| Crystal | Space group | Case | Theory | Remark | Result | experiment |
|---|---|---|---|---|---|---|
| HfZrMn4 | F-43m | +1% uniaxial strain along [110] | r2SCAN meta-GGA | doubtful | volume per atom 14.5 A^3/atom | - |
| NiSiO3 | R-3 | -2.25% uniaxial strain along [0001] | PBEsol+U+SOC | - | maximum atom-resolved spin moment 1.752 Bohr magnetons; maximum magnitude of the site-projected orbital moment 0.172 Bohr magnetons | - |
| ZrMo3CN | Imm2 | - | vdW-DF-cx | - | density of electronic states g(E) within roughly 0.2 eV on either side of the Fermi level 0.516 states/eV per atom | - |
| CdSrAsI | #166 | using the SrZnAsI cell parameters | rVV10 | - | calculated bandgap 0.97 eV | - |
| TaMgF6 | #225 | - | DFT (PBEsol) | - | B0 80 GPa | - |
| TlWOIBr3 | #8 | - | rVV10 | - | calculated bandgap 0.00 eV | - |
| Fe2LiSi | #225 | - | PBEsol+SOC | - | density of electronic states g(E) within roughly 0.2 eV on either side of the Fermi level 1.246 states/eV per atom; maximum atom-resolved spin moment 1.206 Bohr magnetons; maximum magnitude of the site-projected orbital moment 0.063 Bohr magnetons | - |
| SnBa4SiTe8 | #6 | - | DFT (PBEsol) | - | CBM effective mass 0.48 m_0 | - |
| YLaO3 | #148 | - | r2SCAN meta-GGA | - | C33 141.0 GPa; C44 48.46 GPa; polycrystalline Poisson's ratio ν (Hill average) 0.327; polycrystalline longitudinal sound velocity 5.792 km/s; aggregate shear-wave velocity VS 2.937 km/s; θD from the mean sound velocity 388.8 K | - |
| chalcopyrite SnZnAs2 | - | -1% (001) biaxial strain | evGW@r²SCAN | - | calculated bandgap 0.69 eV | unstrained SnZnAs2 (I-42d): band gap 0.7 eV (polycrystal, thermal gap from Arrhenius slope of high-temperature conductivity) |
| InZrHf | #129 | - | DFT (PBEsol) | - | B0 101 GPa | - |
| V4WC5 | #187 | using the WMo4C5 cell parameters | DFT-LDA | - | magnetization M 0.00 Bohr magnetons per atom | - |
| YCu2P2 | P-3m1 | - | r2SCAN meta-GGA | - | basal-plane resistivity due to electron-phonon scattering at 300 K 14.11 μΩ-cm; phonon-limited electrical resistivity ρc at 300 K 15.79 μΩ-cm; electron-phonon coupling constant λ 0.296; electron MFP at 300 K 9.724 nm | - |
| In2Ir | #12 | +1.5% (001) biaxial strain | r2SCAN meta-GGA | - | unit-cell parameter a 9.740 Å; cell parameter along the b axis 3.887 Å; lattice constant c 7.373 Å; density 11.40 g/cc; mean nearest-neighbor separation 2.737 Å; shortest In–neighbor distance in the first coordination shell 2.742 Å | - |
| SrSb3 | #12 | - | DFT (PBEsol) | - | wavenumber of the lowest-lying optical phonon at the Brillouin zone centre (negative if imaginary) 27.88 cm⁻¹ | - |
| Ga4InP3As2 | #44 | - | PET-OMAD-S (machine-learned potential) | - | B0 69 GPa | - |
| MoTa5 | #10 | - | PET-MAD-S 1.6 (machine-learned potential) | - | volume per atom 17.7 A^3/atom | - |
| TiSc2O | #65 | - | HSE06 hybrid DFT | - | calculated bandgap 0.00 eV | - |
| VMo2N3 | #38 | - | SOGGA | - | density of electronic states g(E) within roughly 0.2 eV on either side of the Fermi level 0.484 states/eV per atom | - |
| ZnK2Te2 | #72 | - | r2SCAN meta-GGA | without LO-TO splitting | highest phonon wavenumber at q = 0 (without LO–TO splitting) 186 cm⁻¹ | - |
| M'-type TaGdO4 | - | -1% (001) biaxial strain | PET-OMat-S (machine-learned potential) | without LO-TO splitting | highest phonon wavenumber at q = 0 (without LO–TO splitting) 788 cm⁻¹ | - |
| Co4NbTa3Ge4 | #215 | - | r2SCAN meta-GGA | - | maximum zone-centre phonon frequency ω_max of the modelled cell 320.1 cm⁻¹; ΔH_mix relative to NbCoGe (F-43m) and TaCoGe (F-43m) -0.251 meV atom⁻¹ | - |
| ScC3O6H3 | #160 | - | MACE-MPA-0 (machine-learned potential) | without LO-TO splitting | highest phonon wavenumber at q = 0 (without LO–TO splitting) 3040 cm⁻¹ | - |
| GaBP2 | P-4m2 | at 8 GPa | DFT-LDA | - | volume per atom 14.5 A^3/atom | - |